Calculated properties

With DFT-r2SCAN, we obtain for the (10-11) surface of Co (P6/mmm) (9.8 Å film) (remark: doubtful: it includes the strain energy of another functional's geometry) a surface energy of 2.10 J/m². Experiment gives Co (Fm-3m) a mean surface energy of 1.95 J/m² (solid at melting point).
Calculations on Bi substituting for Co in CoSn2 (I4/mcm) (1 in 8) with SG4 yield a density of states within about 0.4 eV of the Fermi level of 0.620 states/eV per atom.
Calculations on lanthanum incorporated on the vanadium sublattice in zircon-type ScVO4 (No. 141) (with 12.5% lanthanum) with DFT-r2SCAN yield a calculated widest gap near the Fermi level of 2.610 eV and a calculated gap between filled and empty levels of 0.380 eV. Experiment gives undoped ScVO4 (I41/amd) an optical gap of 3.49 eV (77 K, lowest band of the luminescence excitation spectrum).
Calculations on the (001) surface of ScAgTe2 (P-421m) (13.7 Å film) with mBEEF (remark: doubtful: it includes the strain energy of another functional's geometry) yield a surface energy of 0.26 J/m².
With DFT (LDA), we obtain for V2Fe (P-3m1) a calculated band gap of 0.00 eV.
Calculations on the LaYO2 (10-10) surface (No. 166) (11.0 Å thick layer) with r²SCAN+D3(BJ)-ATM yield a surface energy of 0.90 J/m².
With DFT-r2SCAN, we obtain for the MnFe3Ni2 (0 0 1) surface (No. 12) (15.6 Å thick layer) a net moment of 2.20 μB per atom.
Calculations on the TaWSi (0 1 0) surface (No. 46) (12.0 Å thick layer) with r²SCAN+rVV10 (remark: doubtful: it includes the strain energy of another functional's geometry) yield a surface energy of 3.49 J/m².
Calculations on the (10-10) surface of La6RuSn2 (P-62m) (21.8 Å film) with r²SCAN+SOC (remark: doubtful: it includes the strain energy of another functional's geometry) yield a surface energy of 0.88 J/m².
With DFT-r2SCAN, we obtain for copper incorporated on the cobalt sublattice in ZrCoZn4 (No. 51) (with 25% copper) a lattice constant a of 6.666 Å, a lattice constant b of 4.072 Å, a lattice constant c of 6.584 Å, a mean distance from the doped site to its 7 nearest neighbours of 2.458 Å and a change in volume per atom of 0.525 %.
Calculations on the MgSn4Te5 (11-20) surface (No. 166) (8.8 Å thick layer) with PET-MAD-S 1.6 (machine-learned potential) yield a surface energy of 0.20 J/m².
Calculations on the Ni6SnTeSe (1 0 0) surface (No. 107) (3.7 Å thick layer) with DFT-r2SCAN yield a surface energy of 1.28 J/m².
With PBEsol+DMFT, we obtain for the (110) surface of Ti2Nb2CN3 (P4/mmm) (8.6 Å film) a calculated band gap of 0.00 eV.
Calculations on Pd substituting for Ti in anatase TiO2 (I41/amd) (1 in 10) with DFT-HSE06 yield a calculated widest gap near the Fermi level of 3.316 eV and a calculated gap between filled and empty levels of 3.316 eV. When undoped TiO2 (anatase, I41/amd) is measured, the band gap is 3.2 eV (bulk).
Calculations on Ga4Se3S2 (C2/m) with DFT-r2SCAN yield a density of 5.278 g/cm³, a mean distance to the nearest neighbour of 2.510 Å, a lattice constant a of 12.53 Å, a lattice constant b of 3.690 Å, a lattice constant c of 9.173 Å and a β of the conventional cell of 120.6 °.
With DFT-r2SCAN, we obtain for SrPt2CuGa (No. 119) a density of states within about 0.2 eV of the Fermi level of 0.400 states/eV per atom.
With DFT-PBEsol, we obtain for S substituting for N (next to 6 Hf) in Hf3ZrN4 (P-6m2) (1 in 16) (remark: doubtful) a substitution energy of 2.67 eV.
Calculations on ordered Ta0.5Nb2.5Ir (No. 115) with DFT-r2SCAN yield a lattice constant a of 5.140 Å and a lattice constant c of 5.166 Å.
Calculations on WRh2Al (No. 123) with DFT-r2SCAN yield a volume of 13.9 Å³ per atom.
Calculations on GaPTe2Se2 (No. 1) with MACE-MPA-0 (machine-learned potential) yield a volume of 31.5 Å³ per atom.
Calculations on the (010) surface of LaBiO3 (P21/c) (6.3 Å film) with DFT-HSE06 yield an ionization potential of 5.56 eV.
Calculations on a sheet of Ta2Cr2O11 (R-3m) (1 layer) with r²SCAN+rVV10 yield a cleavage energy of 0.38 J/m².
Calculations on B2 VRu with r²SCAN+SOC yield a density of states within about 0.4 eV of the Fermi level of 1.564 states/eV per atom.
Calculations on the Pd7ZnSb2As2 (0 0 1) surface (No. 139) (14.9 Å thick layer) with DFT-r2SCAN yield a work function of 4.80 eV.
Calculations on B substituting for C in MgZr3C2 (P63/mmc) (1 in 12) with DFT-r2SCAN yield a lattice constant a of 3.352 Å, a lattice constant c of 21.36 Å, a mean distance from the doped site to its 6 nearest neighbours of 2.373 Å and a change in volume per atom of 0.802 %.
Calculations on indium incorporated on the zinc sublattice (site 2 of 2) in Zn2SnGeO6 (No. 146) (sublattice concentration 1/8) with rev-vdW-DF2 yield a calculated widest gap near the Fermi level of 1.237 eV and a calculated gap between filled and empty levels of 0.000 eV.
With r²SCAN+rVV10+SOC, we obtain for hafnium incorporated on the copper sublattice in Ba2CuO3 (No. 71) (sublattice concentration 1/5) a density of states within about 0.4 eV of the Fermi level of 0.111 states/eV per atom.
Calculations on silicon incorporated on the gallium sublattice (next to 4 Cu, 9 Ga and 1 Sc) in ScCu5Ga7 (No. 8) (sublattice concentration 1/14) with DFT-r2SCAN yield a density of states within about 0.4 eV of the Fermi level of 0.247 states/eV per atom.
With PBEsol+SOC, we obtain for iron incorporated on the scandium sublattice in perovskite YScO3 (with 25% iron) (remark: doubtful: the run may have ended in a false, metastable or unconverged electronic or spin state) a net spin moment of the cell of 1.001 μB, a largest spin moment on one atom of 0.994 μB and a largest orbital moment on one atom, in size of 0.114 μB.
With PBEsol+SOC, we obtain for rock-salt DySe a density of states within about 0.2 eV of the Fermi level of 3.353 states/eV per atom, a largest spin moment on one atom of 4.319 μB and a largest orbital moment on one atom, in size of 3.087 μB.
Calculations on the HfZrTa2Si2 (1 0 0) surface (No. 107) (5.7 Å thick layer) with DFT-HSE06 yield a density of states within about 0.2 eV of the Fermi level of 0.793 states/eV per atom.
With DFT-r2SCAN, we obtain for aluminum incorporated on the boron sublattice (next to 2 N) in B5N2P2As (No. 119) (sublattice concentration 1/25) a substitution energy of -0.29 eV.